First-principles data

1. trigonal Br6Li2Pt (P-31m, No. 162): hybrid DFT (HSE06) calculated minimum direct band gap 2.82 eV, calculated E_gap with SO coupling 2.65 eV, calculated smallest direct gap including spin–orbit coupling (SOC) 2.79 eV
2. monoclinic Ga2Mn3O8 (C2/m, No. 12): hybrid DFT (HSE06) calculated minimum direct band gap 3.04 eV
3. monoclinic Cs2F4O2Pu (C2/m, No. 12): r²SCAN+U calculated minimum direct band gap 2.39 eV, calculated E_gap with SO coupling 2.30 eV
4. Ni3(BO3)2 (Pnnm): GW (G0W0@r²SCAN) calculated minimum direct band gap 4.89 eV, calculated E_gap with SO coupling 4.78 eV, quasi-particle pole strength at the valence band top 0.72, quasiparticle residue at the bottom of the conduction band 0.67
5. NaAgNpS3 (P21/m): hybrid DFT (HSE06) calculated minimum direct band gap 2.10 eV
6. monoclinic C7H4OCl2 (P21, No. 4): hybrid DFT (HSE06) calculated minimum direct band gap 3.62 eV, calculated E_gap with SO coupling 3.58 eV
7. tetragonal F6Rb3Tl (I4/mmm, No. 139): hybrid DFT (HSE06) calculated minimum direct band gap 5.87 eV, calculated E_gap with SO coupling 4.90 eV, calculated smallest direct gap including spin–orbit coupling (SOC) 5.84 eV
8. cubic Ba2H6Ru (Fm-3m, No. 225): hybrid DFT (HSE06) calculated minimum direct band gap 3.43 eV, calculated E_gap with SO coupling 3.15 eV
9. monoclinic C4H3N5 (P21/c, No. 14): r²SCAN+rVV10 calculated minimum direct band gap 3.64 eV
10. orthorhombic Cl5K2OTc (Pnma, No. 62): hybrid DFT (HSE06) calculated minimum direct band gap 2.29 eV, calculated E_gap with SO coupling 2.29 eV
11. Rb4Fe3F12 (C2/m): r²SCAN+U calculated minimum direct band gap 3.47 eV
12. tetragonal Cl4MgSr (I41/a, No. 88): hybrid DFT (HSE06) calculated minimum direct band gap 6.70 eV, calculated E_gap with SO coupling 6.69 eV
13. orthorhombic Mn2O5Yb (Pbam, No. 55): hybrid DFT (HSE06) calculated minimum direct band gap 3.05 eV
14. triclinic C11H9F3N4O2 (P-1, No. 2): hybrid DFT (HSE06) calculated minimum direct band gap 2.51 eV, calculated E_gap with SO coupling 2.43 eV
15. monoclinic NiO8Re2 (C2/m, No. 12): hybrid DFT (HSE06) calculated minimum direct band gap 4.84 eV, calculated E_gap with SO coupling 4.66 eV
16. monoclinic MnNiSe3Sn (P21/m, No. 11): hybrid DFT (HSE06) calculated minimum direct band gap 0.57 eV
17. rhombohedral double perovskite Ba2BiO6Ta: GW (G0W0@r²SCAN) calculated minimum direct band gap 4.02 eV, quasi-particle pole strength at the valence band top 0.78, quasiparticle residue at the bottom of the conduction band 0.81, calculated E_gap with SO coupling 3.39 eV, calculated smallest direct gap including spin–orbit coupling (SOC) 3.44 eV [experiment: Ba2BiO6Ta (R-3): band gap = 3.2 eV (film, 40 nm, optical absorption)]
18. monoclinic CNaO7PSn (P21/m, No. 11): hybrid DFT (HSE06) calculated minimum direct band gap 5.45 eV, calculated E_gap with SO coupling 5.39 eV, calculated smallest direct gap including spin–orbit coupling (SOC) 5.46 eV
19. KMnTiS3 (P-1): hybrid DFT (HSE06) calculated minimum direct band gap 1.80 eV
20. rhombohedral LaMoN3 (R3c, No. 161): hybrid DFT (HSE06) calculated minimum direct band gap 2.35 eV, calculated E_gap with SO coupling 1.92 eV
21. trigonal N2SeTh2 (P-3m1, No. 164): hybrid DFT (HSE06) calculated minimum direct band gap 2.46 eV, calculated E_gap with SO coupling 2.25 eV, calculated smallest direct gap including spin–orbit coupling (SOC) 2.43 eV
22. rhombohedral Ac2PaRbS6 (R3, No. 146): hybrid DFT (HSE06) calculated minimum direct band gap 3.37 eV, calculated E_gap with SO coupling 3.12 eV, calculated smallest direct gap including spin–orbit coupling (SOC) 3.12 eV
23. cubic F6NpSn (Fm-3m, No. 225): hybrid DFT (HSE06) calculated minimum direct band gap 3.76 eV
24. cubic Ac2O7Sn2 (Fd-3m, No. 227): hybrid DFT (HSE06) calculated minimum direct band gap 3.91 eV, calculated E_gap with SO coupling 3.77 eV, calculated smallest direct gap including spin–orbit coupling (SOC) 3.77 eV
25. monoclinic Ba8Mn8O21 (Pm, No. 6): r²SCAN+U calculated minimum direct band gap 1.52 eV
26. triclinic C9H9CuNO2S (P-1, No. 2): r²SCAN+rVV10 calculated minimum direct band gap 1.42 eV
27. PbLuAuS3 (Cmcm): hybrid DFT (HSE06) calculated minimum direct band gap 2.12 eV, calculated E_gap with SO coupling 1.51 eV, calculated smallest direct gap including spin–orbit coupling (SOC) 1.87 eV
28. monoclinic O7Si2TbY (C2, No. 5): hybrid DFT (HSE06) (remark: 4f levels left out) calculated minimum direct band gap 6.54 eV
29. monoclinic CaGe2O6Sr (C2/c, No. 15): DFT (r2SCAN) calculated minimum direct band gap 3.72 eV
30. monoclinic BiSbTe4Tl2 (P2/m, No. 10): r²SCAN+rVV10 calculated minimum direct band gap 0.34 eV, calculated E_gap with SO coupling 0.00 eV
31. tetragonal Ca4S3Se (P4/mmm, No. 123): hybrid DFT (HSE06) calculated minimum direct band gap 3.24 eV, calculated E_gap with SO coupling 3.16 eV
32. trigonal CdClTeTl (P3m1, No. 156): r²SCAN+rVV10 calculated minimum direct band gap 2.14 eV, calculated E_gap with SO coupling 1.83 eV